RbVTe₃ in C222₁ was studied in MACE-MPA-0 (machine-learned potential) (remark: doubtful: it relaxed to a cell whose proportions differ from the given one's by over 8%), where its volume equals 34.9 Å³/atom. Within DFT (PBEsol), Ti₃SnO₈ in Immm is found to have a volume of 10.8 Å³/atom. Mg₄HgZnTe₆ in P3m1 was studied in B3LYP, where its volume equals 34.5 Å³/atom. Within DFT-LDA, MgS in P4₂/mnm is found to have a volume of 22.9 Å³/atom. As measured, MgS (Fm-3m) has a volume of 17.61 Å³/atom (diffraction). CdPb2S3 in Immm (+0.8% biaxial strain in the (001) plane) was studied in SevenNet-l3i5 (machine-learned potential), where its volume equals 25.2 Å³/atom. ordered Ge₀.₅Si₀.₅C in P-4m2 (+3% biaxial strain in the (001) plane) was studied in mBEEF, where its volume equals 11.4 Å³/atom. MgRuGa in Pmmm (+2.4% biaxial strain in the (100) plane) was studied in HSE06 hybrid DFT, where its volume equals 18.5 Å³/atom. Within DFT-LDA, RbAgZnO₂ in I4mm is found to have a volume of 17.4 Å³/atom. KNa₂Sc₃Se₆ in Cm was studied in DFT (PBEsol), where its volume equals 23.8 Å³/atom. KRbMg2Bi2 in P4mm was studied in HSE06 hybrid DFT, where its volume equals 35.0 Å³/atom. Within HISS, RhPtCu₄ in P4/mmm is found to have a volume of 12.7 Å³/atom. AuNiO₂ in R-3m was studied in SevenNet-0 (machine-learned potential), where its volume equals 12.1 Å³/atom.